zinc(II) chloride [R-3m], at 1 GPa by PBE+D3(BJ) → theoretical bandgap 4.22 eV
WCoP [Pnma] by PBE+SOC → theoretical bandgap 0.00 eV
TiHfS4 [P-3m1], +2% biaxial strain parallel to (0001), zero out-of-plane strain by GW (G0W0@PBE) → theoretical bandgap 1.35 eV
Zr2BiKO6 [Pmm2] by HSE06@PBE → theoretical bandgap 4.75 eV
BaYPI2 [P-6m2], at 6 GPa by HSE → theoretical bandgap 1.04 eV
TiW3ZrC5 [R3m], +2.4% (0001) biaxial strain by GGA-PBEsol → theoretical bandgap 0.00 eV
In2GaAlP4 [Cm] by revPBE+D3(BJ) → theoretical bandgap 1.03 eV [expt.: Al0.25Ga0.25In0.5P (alloy, F-43m): band gap 2.25 eV (disordered alloy, at direct-indirect crossover composition)]
TaC [P3m1], at 2 GPa by r²SCAN → theoretical bandgap 0.00 eV
scandium orthoaluminate [C2/m], uniaxially strained by -3% along [010], zero transverse strain by RPBE → theoretical bandgap 3.89 eV
Zr3Si3N8 [P-6] by GGA-PBE → theoretical bandgap 2.11 eV
MgLiSb [P4/nmm] by r²SCAN → theoretical bandgap 0.00 eV
MgAg2 [Fd-3m], on the lattice of MgCu2 by r²SCAN → theoretical bandgap 0.00 eV
AlGa2Sc3N6 [Cm], same cell size and shape as In3Ga2AlN6 by GGA-PBE → theoretical bandgap 2.43 eV
Zn4CuCr3 [Im-3m] by DFT-LDA → theoretical bandgap 0.00 eV
tridymite-type aluminium orthophosphate [P6_3mc], -1.2% (0001) biaxial strain by HSE06@PBE → theoretical bandgap 7.07 eV [expt.: unstrained AlPO4 (phase not stated): optical gap 8.1 eV]
Ga2SeS [P6_3mc], -1% strain applied along the [1-100] axis by HSE06@PBE → theoretical bandgap 1.91 eV
TaNaS3 [R3m], at 2 GPa by GW (G0W0@PBE) → theoretical bandgap 1.16 eV
AlIn2N2As [Pm], +0.8% (010) biaxial strain by GGA-PBEsol → theoretical bandgap 0.00 eV
A15 IrMo3 by vdW-DF-C09 → theoretical bandgap 0.00 eV [expt.: band gap 0 eV (a metal, no gap)]
CuSn3 [Pm-3m] by GGA-PBEsol → theoretical bandgap 0.00 eV
GaInPd4 [P-6m2] by GGA-PBE → theoretical bandgap 0.00 eV
GdPtHgCd [F-43m] by r²SCAN → theoretical bandgap 0.00 eV
HfSn2GeSi2N8 [Pm], +0.8% (001) biaxial strain by DFT-LDA → theoretical bandgap 1.63 eV
AlPt2Ti2P [R3m] by GGA-PBEsol → theoretical bandgap 0.65 eV
Cs3Bi7Se12 [Cm] by GGA-PBE → theoretical bandgap 0.59 eV
TaPb2BiO6 [Pmm2] by DFT-LDA → theoretical bandgap 1.31 eV
BiNaTe2 [I4_1/amd], under +2.25% shear between [110] and [001] by r²SCAN (remark: doubtful: the cells may differ in a second way, such as a distortion that only some of them made, so their differences needn't come from the stated change) → theoretical bandgap 0.77 eV
OsIrSe4 [P2/m] by r²SCAN → theoretical bandgap 0.00 eV
zinc-blende AlP [F-43m], at 6 GPa by GW (G0W0@PBE) → theoretical bandgap 2.20 eV [expt.: AlP (F-43m) at ambient pressure: band gap 2.52 eV (0 K, indirect)]
Ga2CaP2 [P6_3/mmc], +0.8% (0001) biaxial strain by GGA-PBE (remark: doubtful: the gap is so narrow that the bands may be crossed or inverted) → theoretical bandgap 0.13 eV
copper antimony diselenide [R-3m] by HSE03 → theoretical bandgap 0.00 eV [expt.: CuSbSe2 (phase not stated): band gap 1.1 eV (approximate)]
Pb3NiP4 [I-42m] by GGA-PBEsol → theoretical bandgap 0.00 eV